First-principles data

| Formula | Symmetry | System | measured | Functional | Remark | Result |
|---|---|---|---|---|---|---|
| tetragonal intermetallic Ru6RhAl7 | P4/mmm | - | - | DFT-HSE06 | - | density of states within about 0.4 eV of the Fermi level 0.532 states/eV per atom; shear modulus (Hill average) 123.5 GPa; Young's modulus (Hill average) 313.0 GPa; elastic constant C11 372.6 GPa; elastic constant C12 146.8 GPa; elastic constant C13 151.7 GPa |
| tetragonal intermetallic MgPt6Ga | P4/mmm | Al_Pt (next to 4 Mg and 8 Pt), on 1 of 24 sublattice sites | - | DFT-r2SCAN | - | density of states within about 0.4 eV of the Fermi level 0.592 states/eV per atom |
| trigonal intermetallic LaInAl | P31m | - | - | vdW-DF2 | - | density of states within about 0.4 eV of the Fermi level 0.636 states/eV per atom |
| triclinic intermetallic CuAl7 | P1 | - | - | DFT-r2SCAN | - | density of states within about 0.4 eV of the Fermi level 0.331 states/eV per atom |
| YScCu | I4mm | - | - | DFT-HSE06 | - | density of states within about 0.4 eV of the Fermi level 0.701 states/eV per atom |
| trigonal intermetallic SrMg3Cu8 | P3m1 | Mn_Cu (next to 6 Cu, 3 Mg and 3 Sr), on 1 of 24 sublattice sites | - | DFT-r2SCAN | - | density of states within about 0.4 eV of the Fermi level 0.370 states/eV per atom; spin polarisation near the Fermi level -6.35 %; net spin moment of the cell 4.166 μB; largest spin moment on one atom 4.088 μB |
| orthorhombic WInO4 (tungsten indium oxide) | Cmmm | neutral V_W, 24-atom simulation cell | - | DFT-PBEsol | - | density of states within about 0.4 eV of the Fermi level 0.569 states/eV per atom |
| monoclinic intermetallic W5MoIr5Cu | Pm | Ta_W (site 5 of 5), on 1 of 10 sublattice sites | - | DFT-r2SCAN | - | density of states within about 0.4 eV of the Fermi level 0.579 states/eV per atom |
| Ta3Ru4Al | R-3m | Nb substituting for Ta (8-fold site), 1 in 12 | - | DFT-r2SCAN | - | density of states within about 0.4 eV of the Fermi level 0.742 states/eV per atom |
| beta-ZrSi | Cmcm | - | - | r2SCAN-L | - | density of states within about 0.4 eV of the Fermi level 0.347 states/eV per atom |
| Ga3AlN3As | Cm | Zn substituting for Al (site 1 of 2), 1 in 4 | - | DFT-HSE06 | - | density of states within about 0.4 eV of the Fermi level 0.042 states/eV per atom |
| Hf3Rh2NiInAl2 | Cm | neutral Hf vacancy (site 2 of 2), 27-atom cell | - | DFT-PBEsol | - | density of states within about 0.4 eV of the Fermi level 0.587 states/eV per atom |
| HfPt9Zn2 | P4/mmm | Au substituting for Pt (site 3 of 4), 1 in 18 | - | DFT-PBEsol | - | density of states within about 0.4 eV of the Fermi level 0.640 states/eV per atom |
| hexagonal BaRh6Si4 (barium rhodium silicide) | P-6m2 | - | - | DFT-r2SCAN | - | density of states within about 0.4 eV of the Fermi level 0.340 states/eV per atom |
| Ni2Cu2Al2In | Amm2 | - | - | r2SCAN+rVV10 | - | density of states within about 0.4 eV of the Fermi level 0.353 states/eV per atom |
| hexagonal Nb2CSi | P63/mmc | Hf_Nb, on 1 of 16 sublattice sites | - | DFT-PBEsol | - | density of states within about 0.4 eV of the Fermi level 0.389 states/eV per atom |
| hP12-WB2 | P63/mmc | Ga substituting for W, 1 in 16 | - | DFT-r2SCAN | - | density of states within about 0.4 eV of the Fermi level 0.261 states/eV per atom |
| tetragonal intermetallic ZrIrGa5 | P4/mmm | Li_Ga (12-fold site), on 1 of 20 sublattice sites | - | DFT-HSE06 | - | density of states within about 0.4 eV of the Fermi level 0.285 states/eV per atom |
| monoclinic CoPdB2 (cobalt palladium boride) | P21/c | - | - | DFT-r2SCAN | - | density of states within about 0.4 eV of the Fermi level 0.443 states/eV per atom |
| Ag2Cu2Al | P3m1 | - | - | HISS | - | density of states within about 0.4 eV of the Fermi level 0.214 states/eV per atom |
| ScRh2Si2 | I4/mmm | Ni substituting for Rh, 1 in 10 | - | DFT-PBEsol | - | density of states within about 0.4 eV of the Fermi level 0.464 states/eV per atom |
| orthorhombic intermetallic TiIr2 | Pnma | - | - | DFT-HSE06 | - | density of states within about 0.4 eV of the Fermi level 0.438 states/eV per atom |
| hexagonal intermetallic Y3Au2Al3 | P-62m | - | - | DFT-PBEsol | - | density of states within about 0.4 eV of the Fermi level 0.617 states/eV per atom |
| trigonal HfPt4Se10 (hafnium platinum selenide) | P-3m1 | neutral Hf_Pt (site 1 of 2), 45-atom simulation cell | - | rev-vdW-DF2 | - | density of states within about 0.4 eV of the Fermi level 0.227 states/eV per atom |
| La6NiSn2 | Fm-3m | Cu substituting for Ni, 1 in 4 | - | DFT-HSE06 | - | density of states within about 0.4 eV of the Fermi level 0.859 states/eV per atom |
| orthorhombic intermetallic ScPt2Ga7 | Fmmm | Si_Ga (12-fold site), on 1 of 21 sublattice sites | - | DFT-PBEsol | - | density of states within about 0.4 eV of the Fermi level 0.280 states/eV per atom |
| monoclinic pentavanadium octasulfide | C2/m | - | ordered moment 1.5 μB (for V, neutron diffraction) | DFT-r2SCAN | - | density of states within about 0.4 eV of the Fermi level 0.384 states/eV per atom; spin polarisation near the Fermi level 50.57 %; largest spin moment on one atom 1.702 μB |
| Ni2Si | P-62m | In substituting for Si (11-fold site), 1 in 9 | - | vdW-DF-cx | doubtful: the average over energy may be far from the value at the Fermi level itself, and can even change the other way | density of states within about 0.4 eV of the Fermi level 0.402 states/eV per atom |
| TiCoGe2 | P4/nmm | neutral Ge vacancy (4-fold site), 32-atom cell | - | r2SCAN+SOC | - | density of states within about 0.4 eV of the Fermi level 0.590 states/eV per atom |
| HfTi5In6 | Immm | neutral In vacancy (next to 1 Hf, 4 In and 7 Ti), 36-atom cell | - | BEEF-vdW | - | density of states within about 0.4 eV of the Fermi level 0.942 states/eV per atom |
| orthorhombic WNiSi (tungsten nickel silicide) | Pnma | - | - | DFT-PBEsol | - | density of states within about 0.4 eV of the Fermi level 0.517 states/eV per atom |
| Nb2AlSb3 | P-4m2 | neutral Sb interstitial, 24-atom cell | - | DFT (LDA) | - | density of states within about 0.4 eV of the Fermi level 0.395 states/eV per atom |